Simulation summary

At the HSEsol level, Ga1 H1 Te2 [No. 9] shows a calculated direct gap E_g^dir of 2.18 eV, a crystallographic density D_x of 5.11 g/cm³ and an energy relative to competing phases of 93 meV per atom.

Experiment gives Ba1 Ge2 (I41/amd) a volume of 27.93 Å³/atom (diffraction). At the r2SCAN level, Ba1 Ge2 [No. 186] shows a V/N of 30.7 A^3/atom.